1. NbAu2 intermetallic (#191): revTPSS volume 16.9 Å^3/atom; vs measured: volume = 16.89 Å³/atom (diffraction)